DFT results

Formula, Symmetry, System, Functional, Result, expt.
orthorhombic PdAuSn4Bi4, P2221, 2:2 superlattice, DFT (r2SCAN), mass per unit volume 9.915 g/cm^3; average nearest-neighbor distance ⟨d_NN⟩ 2.865 angstrom; unit cell dimension a 6.693 angstrom; b-axis lattice constant 12.23 angstrom; unit cell dimension c 6.606 angstrom; average distance from Sn to its 4 nearest neighbors 2.947 angstrom, -
Al2B2N2AsP, P-6m2, 1 + 1 superlattice, PBE+D3(BJ), mass per unit volume 2.989 g/cm^3; average nearest-neighbor distance ⟨d_NN⟩ 1.852 angstrom; unit cell dimension a 3.209 angstrom; unit cell dimension c 13.05 angstrom; average distance from As to its 3 nearest neighbors 1.852 angstrom; average distance from P to its 3 nearest neighbors 1.852 angstrom, -
monoclinic SnGe3S2TeSe, Pm, 2:2 superlattice, rev-vdW-DF2, mass per unit volume 5.125 g/cm^3; average nearest-neighbor distance ⟨d_NN⟩ 2.530 angstrom; unit cell dimension a 4.414 angstrom; b-axis lattice constant 3.956 angstrom; unit cell dimension c 22.53 angstrom; conventional-cell β 90.47 deg, -
trigonal YScIn2Al2N6, P3m1, 1:1 superlattice, DFT (PBEsol), mass per unit volume 6.186 g/cm^3; average nearest-neighbor distance ⟨d_NN⟩ 2.203 angstrom; unit cell dimension a 3.177 angstrom; unit cell dimension c 15.40 angstrom; average distance from Sc to its 6 nearest neighbors 2.229 angstrom; average distance from Y to its 6 nearest neighbors 2.325 angstrom, -
monoclinic HfZrTi2Si2Ge2, Pm, 2:2 superlattice, DFT (r2SCAN), mass per unit volume 7.082 g/cm^3; average nearest-neighbor distance ⟨d_NN⟩ 2.576 angstrom; unit cell dimension a 6.811 angstrom; b-axis lattice constant 3.758 angstrom; unit cell dimension c 10.38 angstrom; conventional-cell β 90.25 deg, -
monoclinic SnMgSiGeN4, Pm, 2:2 superlattice, DFT (r2SCAN), mass per unit volume 4.902 g/cm^3; average nearest-neighbor distance ⟨d_NN⟩ 1.856 angstrom; unit cell dimension a 5.009 angstrom; b-axis lattice constant 5.508 angstrom; unit cell dimension c 7.364 angstrom; conventional-cell β 91.48 deg, -
hexagonal GaInO3, P63/mmc, -, DFT (PBEsol), mass per unit volume 6.671 g/cm^3; average nearest-neighbor distance ⟨d_NN⟩ 1.992 angstrom; unit cell dimension a 3.329 angstrom; unit cell dimension c 12.06 angstrom; average distance from Ga to its 5 nearest neighbors 1.938 angstrom, "a = 3.31, c = 12.039 Å (database record of J. Inorg. Nucl. Chem. 30)"
orthorhombic MoWGe2Si2, Cmm2, 2:2 superlattice, DFT (r2SCAN), mass per unit volume 9.357 g/cm^3; average nearest-neighbor distance ⟨d_NN⟩ 2.619 angstrom; unit cell dimension a 4.624 angstrom; b-axis lattice constant 7.996 angstrom; unit cell dimension c 9.239 angstrom; average distance from W to its 10 nearest neighbors 2.663 angstrom, -
tetragonal Mg2RbAgF6, P4/mmm, 1:1 superlattice, DFT (PBE), mass per unit volume 4.447 g/cm^3; average nearest-neighbor distance ⟨d_NN⟩ 2.177 angstrom; unit cell dimension a 4.051 angstrom; unit cell dimension c 8.098 angstrom; average distance from Ag to its 12 nearest neighbors 2.831 angstrom; average distance from Rb to its 12 nearest neighbors 2.898 angstrom, -
tetragonal BaGa4, I4/mmm, -, DFT (PBEsol), mass per unit volume 6.359 g/cm^3; average nearest-neighbor distance ⟨d_NN⟩ 2.775 angstrom; unit cell dimension a 4.538 angstrom; unit cell dimension c 10.56 angstrom; average distance from Ga to its 4 nearest neighbors 2.634 angstrom, "a = 4.555, c = 10.8 Å (BaAl4 type)"
trigonal HfGeSi4C6, P3m1, 1:1 superlattice, DFT (PBE), mass per unit volume 5.142 g/cm^3; average nearest-neighbor distance ⟨d_NN⟩ 1.928 angstrom; unit cell dimension a 3.193 angstrom; unit cell dimension c 15.93 angstrom; average distance from Ge to its 4 nearest neighbors 1.983 angstrom; average distance from Hf to its 4 nearest neighbors 2.122 angstrom, -
tetragonal ordered InP0.5Sb0.5, P-4m2, -, DFT (PBEsol), mass per unit volume 5.329 g/cm^3; average nearest-neighbor distance ⟨d_NN⟩ 2.642 angstrom; unit cell dimension a 4.379 angstrom; unit cell dimension c 6.215 angstrom; average distance from Sb to its 4 nearest neighbors 2.778 angstrom, -
Zr2HfTaGe4, Pmmm, 1 + 1 superlattice, DFT (PBE), mass per unit volume 9.274 g/cm^3; average nearest-neighbor distance ⟨d_NN⟩ 2.727 angstrom; unit cell dimension a 3.897 angstrom; b-axis lattice constant 4.980 angstrom; unit cell dimension c 7.679 angstrom; average distance from Ta to its 4 nearest neighbors 2.708 angstrom, -
rhombohedral ordered LiBr0.5Cl0.5, R-3m, 2:2 superlattice, DFT (PBE), mass per unit volume 2.824 g/cm^3; average nearest-neighbor distance ⟨d_NN⟩ 2.656 angstrom; unit cell dimension a 3.776 angstrom; unit cell dimension c 36.94 angstrom; average distance from Cl to its 6 nearest neighbors 2.623 angstrom; average distance from Br to its 6 nearest neighbors 2.715 angstrom, -
CsSnClIBr, Pmmm, 1 + 1 superlattice, DFT (PBEsol), mass per unit volume 4.272 g/cm^3; average nearest-neighbor distance ⟨d_NN⟩ 3.093 angstrom; unit cell dimension a 4.386 angstrom; b-axis lattice constant 8.033 angstrom; unit cell dimension c 10.90 angstrom; average distance from I to its 2 nearest neighbors 3.121 angstrom, -
trigonal ordered Mo0.5W0.5N, P3m1, 4:4 superlattice, DFT (PBEsol), mass per unit volume 12.87 g/cm^3; average nearest-neighbor distance ⟨d_NN⟩ 2.150 angstrom; unit cell dimension a 2.836 angstrom; unit cell dimension c 22.80 angstrom; average distance from Mo to its 6 nearest neighbors 2.168 angstrom; average distance from W to its 6 nearest neighbors 2.174 angstrom, -